1. Y4Sc (I4/m), keeping the La4Sc lattice: DFT (r2SCAN) calculated band gap 0.00 eV
2. Cd3GeI8 (R-3m), (0001) in-plane biaxial strain of +0.5%: HISS calculated smallest direct gap 3.501 eV
3. CaMgC3 (Pmn2_1): DD-PBE0 calculated band gap 2.18 eV
4. ordered Hf0.5Zr1.5P (I4mm): hybrid DFT (HSE06) calculated band gap 0.00 eV
5. BaP (Immm): B1WC calculated smallest direct gap 1.232 eV
6. Hf4Cr (I4/m), 6 GPa: DFT (PBEsol) lowest optical phonon at the zone centre (negative if imaginary) 37.59 cm⁻¹
7. CaHe2HfF6 (Fm-3m): LDA (VWN) calculated band gap 7.61 eV
8. TiIrZnAl (F-43m): DFT (PBEsol) bulk modulus 184 GPa
9. iridium monoboride (Cmcm), keeping the NiB lattice: DFT (r2SCAN) mean distance to the nearest neighbour 1.951 Å, mean distance from the Ir site to its 7 nearest neighbours 2.134 Å
10. Ta3In (P4/mmm): DFT (LDA) density of states within about 0.2 eV of the Fermi level 0.574 states/eV per atom, mean Fermi velocity 3.559 10⁵ m/s
11. HfZr3Mo4N4 (I4mm): r2SCAN+SOC density of states within about 0.4 eV of the Fermi level 0.396 states/eV per atom
12. RuPb4P4 (P1): DFT (PBEsol) volume 24.0 Å³ per atom
13. ScSb3S6 (R-3): SevenNet-l3i5 (machine-learned potential) elastic constant C44 15.24 GPa, highest zone-centre vibration of the computed cell 343.5 cm⁻¹, Poisson's ratio (Hill average) 0.298, longitudinal speed of sound in a polycrystal 3.340 km/s, transverse speed of sound in a polycrystal 1.792 km/s, elastic Debye temperature 199.2 K
14. Zr2Al (I4/mcm), +3% uniaxial strain along [100]: DFT (PBEsol) density of states within about 0.2 eV of the Fermi level 1.115 states/eV per atom, energy relative to the unstrained cell 4.532 meV/atom, uniaxial stress, positive in tension 2.576 GPa
15. Zr3MnO (Pm-3m): revTPSS formation energy -1.04 eV per atom
16. Mg7S3SeTe3 (R3m): hybrid DFT (HSE06) calculated smallest direct gap 2.200 eV, hole mass (harmonic mean over directions) 0.512 m_e
17. gallium niobate (Cmcm): DFT (PBEsol) hole mass (harmonic mean over directions) 1.342 m_e, shear modulus (Hill average) 44.00 GPa, Young's modulus (Hill average) 113.1 GPa, Poisson's ratio (Hill average) 0.286, longitudinal speed of sound in a polycrystal 5.413 km/s
18. HfSnO4 (C2/c), (100) in-plane biaxial strain of +1.5%: optB88-vdW calculated smallest direct gap 3.145 eV
19. SnHgSeTe (P63mc): MS1 (remark: doubtful: it includes the strain energy of another functional's geometry) formation energy -0.14 eV per atom
20. MgHg2S3 (Cmc2_1): DFT (PBEsol) (remark: doubtful) mean electronic relative permittivity 7.333, mean lattice thermal conductivity at 300 K 1.096 W/(m K), mean lattice thermal conductivity at 300 K with a single isotope of each element 1.101 W/(m K), long-wavelength refractive index (mean over directions) 2.708
21. zinc-blende Si0.5Ge0.5 (F-43m), 3 GPa: GFN1-xTB (tight binding) volume 22.3 Å³ per atom
22. GaAl3P2As2 (Pmm2): WC calculated band gap 1.38 eV
23. BaCu3O4 (Cmmm), (010) in-plane biaxial strain of +1%: DFT (r2SCAN) lattice constant a 5.564 Å, lattice constant b 10.92 Å, lattice constant c 3.993 Å, density 5.366 g/cm³, mean distance to the nearest neighbour 2.035 Å, shortest distance from Ba to its first shell of neighbours 2.828 Å; vs measured: BaCu3O4 (Cmmm): a = 5.54, b = 10.97, c = 3.94 Å (diffraction, on the paper's own axes)
24. CaAuMnSi2 (I-4m2): DFT (r2SCAN) density 6.333 g/cm³, mean distance to the nearest neighbour 2.589 Å, lattice constant a 4.195 Å, lattice constant c 10.38 Å, mean distance from the Au site to its 4 nearest neighbours 2.534 Å